Calculated properties

strontium tin tungsten oxide Sr₁₆Sn₇WO₃₂ (P2/m, no. 10) by r²SCANh → volume per atom 14.7 Å³/atom
Pt3GaSi4 (P63/mmc) by DFT (r2SCAN) → volume per atom 16.2 Å³/atom
mercury zinc telluride HgZnTe₂ (I-42d, no. 122) by hybrid DFT (HSE06) → volume per atom 31.9 Å³/atom
bismuth indium fluoride BiInF₈ (P-1, no. 2) by HSE06+D3 → volume per atom 15.6 Å³/atom
beryllium tin arsenide BeSnAs₂ (Pna2₁, no. 33) by r²SCAN+rVV10 → volume per atom 22.0 Å³/atom
lithium chromium telluride LiCrTe₂ (P-3m1, no. 164) by DFT (r2SCAN) → volume per atom 23.6 Å³/atom
Sn₇PdSi₁₆O₄₈ (P2, no. 3) by DFT (r2SCAN) → volume per atom 12.0 Å³/atom
mercury beryllium selenide HgBe₂Se₃ (Cc, no. 9) by r²SCAN+rVV10 → volume per atom 20.3 Å³/atom
tantalum gold carbide Ta₄AuC₂ (P6₃/mmc, no. 194) by DFT-PBEsol → volume per atom 14.1 Å³/atom
Na2SiO3 (Cmc21) by DFT (r2SCAN) → volume per atom 12.7 Å³/atom; vs lab value: volume = 12.58 Å³/atom (diffraction)
indium niobium oxide In₃Nb₂O₄ (R-3m, no. 166) by r²SCAN+rVV10 → volume per atom 14.9 Å³/atom
chalcopyrite ZnSnN2 (I-42d) by r²SCAN+rVV10 → volume per atom 13.4 Å³/atom
Zn3BeTe4 (P63mc) by r²SCAN+rVV10 → volume per atom 26.6 Å³/atom
Hf7Ta14CuC14 (R-3), no spin by DFT (r2SCAN) → volume per atom 13.3 Å³/atom
thorium tantalum nitride ThTaN₃ (Pmn2₁, no. 31) by DFT-PBEsol → volume per atom 12.9 Å³/atom
OsAsP (Pmn21) by DFT (r2SCAN) → volume per atom 15.9 Å³/atom
Mo₂Ti₃GeC₄ (P6₃/mmc, no. 194) by DFT-PBEsol → volume per atom 11.1 Å³/atom
calcium yttrium germanide Ca₅YGe₃ (Cccm, no. 66) by DFT (r2SCAN) → volume per atom 30.0 Å³/atom
vanadium pentafluoride (VF₅) (I4, no. 79) by r²SCAN+rVV10 → volume per atom 12.8 Å³/atom; vs lab value: VF5 (Pnma): volume = 14.16 Å³/atom (diffraction)
Ti₂NiCuBa₄O₁₂ (Cm, no. 8) by DFT (r2SCAN) → volume per atom 13.0 Å³/atom
W₈O₂₅ (P1, no. 1) by DFT (r2SCAN) → volume per atom 13.1 Å³/atom
cadmium indium bismuth oxide CdIn₃₉Bi₃₉O (Pm, no. 6) by r²SCAN+rVV10 → volume per atom 30.2 Å³/atom
cesium cerium oxide CsCe₁₂O₂₄ (R-3, no. 148) by DFT (r2SCAN) → volume per atom 14.7 Å³/atom
bismuth iridium oxide BiIr₂O₆ (P-31m, no. 162) by DFT (r2SCAN) → volume per atom 12.8 Å³/atom